According to DFT-HSE06, AgBiF4 (I41/amd) (+2.4% biaxial strain in the (001) plane) has a min. optical phonon freq. at Γ (imag. as negative) of -70.83 cm^-1.

According to DFT-HSE06, CuSc2O (R3m) has an atomic volume of 14.8 Å³ per atom.

At the G0W0+BSE level, InSc₂N₃ (P-3m1) (at 2 GPa) shows a BSE refractive index at 589 nm of 3.121.

According to DFT-HSE06, VAg₃Te₄ (P-43m) has a calculated energy band gap of 1.36 eV.

According to DFT-r2SCAN, SrIrZnGa (R3m) (remark: doubtful) has a c-axis Drude plasma frequency of 1.462 eV and a (ρλ)_c of 89.91 10⁻¹⁶ Ω m².

At the HSE12 level, W₃Ti₅ (P4/mmm) shows a near-Fermi-level density of states (DOS, window half-width ≈ 0.2 eV) of 0.552 states/eV per atom.

At the DFT-PBEsol level, HfPdGa (P-6m2) shows a Debye temperature ΘD from the average sound velocity of 292.9 K.

At the PET-OMat-S (machine-learned potential) level, Sn₃Cd₃S₄Se₂ (P3m1) (remark: without LO-TO splitting) shows a highest Γ-point phonon frequency of 228 cm^-1.

According to vdW-DF-cx, MnNbTe₄ (P2/m) has a near-Fermi-level density of states (DOS, window half-width ≈ 0.2 eV) of 0.575 states/eV per atom, a spin polarisation in the vicinity of the Fermi level of 21.55 % and a maximum spin magnetic moment on a single atom of 3.623 μ_B.

At the r²SCAN+rVV10 level, diantimony tritelluride (Sb₂Te₃) (P2₁/m) (remark: doubtful: the gap is so narrow that the bands may be inverted) shows a conduction-band effective mass of 0.12 m₀.

According to PBEsol+DMFT, Ag₂Ti (P6/mmm) has a maximum long-time d-shell magnetic moment in the paramagnetic phase of 0.350 μ_B, a largest instantaneous d-shell magnetic moment of 1.732 μ_B and a quasiparticle mass renormalization of 1.295.

At the PET-OMat-S (machine-learned potential) level, GaCuLaCa (F-43m) shows an atomic volume of 24.8 Å³ per atom.

At the GLLB-SC level, HfTeH2 (I4mm) shows a mh* (harmonic average over directions) of 0.507 m₀.

At the r²SCAN+D4 level, Mg₂Sb₂S₄BrCl (Cm) (remark: without LO-TO splitting) shows a highest Γ-point phonon frequency of 344 cm^-1.

At the r²SCAN+D3(BJ)-ATM level, Li2CdI4 (P-42m) (+1.2% biaxial strain in the (001) plane) shows a min. optical phonon freq. at Γ (imag. as negative) of 39.80 cm^-1, an orientationally averaged electronic relative permittivity εr,∞ of 3.532, a polarization-averaged long-wavelength refractive index of 1.879 and a birefringence (ne − no) of -0.005.

At the DFT (LDA) level, CsK₂OBr (P4/mmm) shows a formation energy per atom of -1.67 eV atom⁻¹.

At the DFT-PBEsol level, AuAgRhSc (Pmmm) shows an atomic volume of 16.1 Å³ per atom.

At the DFT-PBEsol level, SrNd₃N (Pm-3m) shows a near-Fermi-level density of states (DOS, window half-width ≈ 0.2 eV) of 5.666 states/eV per atom, a spin polarisation in the vicinity of the Fermi level of 86.11 % and a maximum spin magnetic moment on a single atom of 3.313 μ_B.

At the TM level, dititanium nitride (Ti₂N) (P-3m1) shows an atomic volume of 12.3 Å³ per atom. Experiment gives Ti2N (I41/amd) a volume of 12.58 Å³/atom (diffraction).

At the DFT-PBEsol level, YZrTi2P2 (I4mm) shows a theoretical density of 5.475 g cm⁻³, an avg. NN distance rNN of 2.658 Å, a lattice parameter along the a axis of 3.740 Å, a length of lattice vector c of 14.65 Å and an average Y-site bond length (5 nearest neighbors) of 2.785 Å.

According to PET-MAD-S 1.6 (machine-learned potential), CaZrN2 (R-3m) has a frequency of the highest optical mode at Γ in the computed cell of 613.8 cm^-1.

According to OFR2, Sr2CuZn (R3m) has a formation energy per atom of -0.15 eV atom⁻¹.

According to DFT-r2SCAN, HgAg₂SiS₂Se₂ (Fmm2) has a conduction-band effective mass of 0.13 m₀.

According to DFT-PBEsol, PbGe₃O₈ (R-3) has a formation energy per atom of -1.39 eV atom⁻¹.